PBE0-1/3 run on Ga3AlAs2Sb2 [Pm] finished: calculated widest gap near the Fermi level = 1.509 eV, calculated gap between filled and empty levels = 1.509 eV
DFT-HSE06 run on Ba2BiNbO6 [C2/m, No. 12] finished: calculated smallest direct gap = 3.166 eV; vs lab value: Ba2BiNbO6 (double perovskite, R-3): smallest direct gap 3.24 eV (film, UV-vis transmission and reflection)
MACE-MPA-0 (machine-learned potential) run on NbNi2Si2 [I4/mmm, No. 139], nickel-site aluminum, 1 in 10 finished: substitution energy = 1.17 eV
TASK run on L12 VRh3, vanadium-site hafnium, 1 in 8 finished: density of states within about 0.4 eV of the Fermi level = 0.651 states/eV per atom
MS-PBEl run on Mg3Y3CuGe2 [P-62m, No. 189], (10-10) slab, 18.6 Å film (remark: doubtful: it includes the strain energy of another functional's geometry) finished: surface energy = 1.22 J/m2
vdW-DF2 run on KTi2F7 [Cmmm, No. 65], neutral titanium interstitial, 30-atom cell, from the pure elements (remark: doubtful: it includes the strain energy of another functional's geometry) finished: formation energy = 2.21 eV
HSE12s run on Ba2Ir2BGe2 [C2/m, No. 12], (010) slab, 10.7 Å film finished: calculated band gap = 0.00 eV
DFT (LDA) run on La2RhPtP2 [P-6m2, No. 187], (11-20) slab, 8.3 Å film finished: work function = 3.93 eV
DFT-PBEsol run on InSb2Se, neutral In vacancy in a sheet, 36-atom cell finished: density of states within about 0.4 eV of the Fermi level = 0.377 states/eV per atom
DFT-r2SCAN run on ZrTi3Pt4Pd8 [I4/mmm] finished: density = 12.78 g/cm³, mean distance to the nearest neighbour = 2.736 Å, lattice constant a = 7.802 Å, lattice constant c = 7.968 Å, mean distance from Zr to its 12 nearest neighbours = 2.804 Å, mean distance from Ti to its 12 nearest neighbours = 2.770 Å
DFT-r2SCAN run on ordered Mg0.5Cd0.5Te [R3m, No. 160], (11-20) slab, 4.6 Å film finished: ionization energy = 5.89 eV
rev-vdW-DF2 run on CaIr4Si2 [P42/mnm, No. 136], neutral iridium-on-calcium antisite defect, 28-atom cell, from the pure elements (remark: doubtful: it includes the strain energy of another functional's geometry) finished: formation energy = 4.35 eV